Computed values

In the lab, BaAg2SnS4 (I222) shows a volume of 24.78 Å³/atom (diffraction).
Q: What does RPBE give for orthorhombic BaAg2SnS4 (I222, #23)?
A: The volume is 28.0 Å³ per atom.

Measurements on MgTi2O5 (Cmcm) find a formation enthalpy of -2509.3 kJ/mol (298 K, solution calorimetry).
Q: What does revPBE+D3 give for karrooite (MgTi2O5) (Cmcm)?
A: The formation energy is -2.91 eV per atom.

Task: estimate the vdW-DF-cx result for HfNiSn half-Heusler.
Answer: formation energy -0.66 eV per atom

In the lab, ZnTe (F-43m) shows a = 6.09 Å (zincblende, 300 K).
Task: estimate the GGA-PBEsol result for ZnTe.
Answer: lattice constant a 6.068 Å

In experiments on AlTi4N3 (P63/mmc), the shear modulus is 127 GPa, the Young's modulus is 310 GPa (polycrystal, 295 K, ultrasonic pulse-echo) and the Poisson's ratio is 0.22 (polycrystal, 295 K, ultrasonic pulse-echo).
Task: estimate the optB88-vdW result for AlTi4N3 (P63/mmc).
Answer: isotropic shear modulus 151 GPa, isotropic Young's modulus 362 GPa, isotropic Poisson's ratio 0.199, elastic constant C11 406 GPa, elastic constant C12 103 GPa and elastic constant C13 105 GPa

Q: What does vdW-DF3-opt2 give for monoclinic Ba3Sr2Ti5O15 (C2/m, #12)?
A: The lattice constant a is 16.777 Å, the lattice constant b is 5.598 Å, the lattice constant c is 6.855 Å and the cell angle β is 105.80 degrees.

Measurements on CuTe (Pmmn) find a = 3.15 Å (powder X-ray diffraction, on the paper's own axes).
Task: estimate the vdW-DF2 result for vulcanite CuTe.
Answer: lattice constant a 3.519 Å, lattice constant b 4.138 Å and lattice constant c 7.450 Å

When LaCoGe3 (I4mm) is measured, the volume is 18.67 Å³/atom (diffraction).
Task: estimate the PBE0 result for tetragonal LaCoGe3 (I4mm, #107).
Answer: volume 18.3 Å³ per atom